cubic europous chloride; r2SCAN+rVV10; calculated least direct gap: 1.27 eV
VMnCoB$_2$ [Imm2, #44]; r2SCAN meta-GGA; volume: 9.1 Å³/atom
LaPdGe$_2$ [Cmcm, #63]; r2SCAN meta-GGA; shear modulus: 42.2 GPa; Young's modulus: 111 GPa
LaRh3B2 [P6/mmm]; r2SCAN meta-GGA; shear modulus: 98 GPa; Young's modulus: 254 GPa
dititanium trioxide [C2/c, #15]; r2SCAN+U+rVV10; density: 4.49 g/cm³; vs measured: Ti2O3 (R-3c): density = 4.56 g/cm³
FeCr4S8 [F-43m]; r2SCAN meta-GGA; energy of formation: -0.88 eV/atom
ZrICl [Pnma, #62]; a learned potential, on a structure that the potential relaxed and DFT didn't; volume by a learned potential, on a structure that it relaxed and DFT didn't: 26.91 Å³ per atom; formation energy by a learned potential, on a structure that it relaxed and DFT didn't: -1.458 eV per atom; energy above rivals by a learned potential, on a structure that it relaxed and DFT didn't: 28 meV per atom
SrAcCuH$_6$ [C2, #5]; r2SCANh; net moment: 0.00 μB/atom
Hg5Cd2Se2I10 [Amm2]; DFT (PBE); density: 3.08 g/cm³; energy above competing phases: 28 meV/atom; cohesive energy: 1.46 eV/atom
CsCl-type MgPd [Pm-3m, #221], compare: elements; RPBE; volume in RPBE: 16.74 Å³ per atom; formation energy in RPBE: -0.711 eV per atom; vs measured: volume = 15.78 Å³/atom (diffraction)
Na$_2$MgH$_4$ [Pbam, #55]; r2SCAN meta-GGA; energy of formation: -0.29 eV/atom
Th$_3$Bi$_4$ [I-43d, #220]; r2SCAN+rVV10; energy of formation: -0.82 eV/atom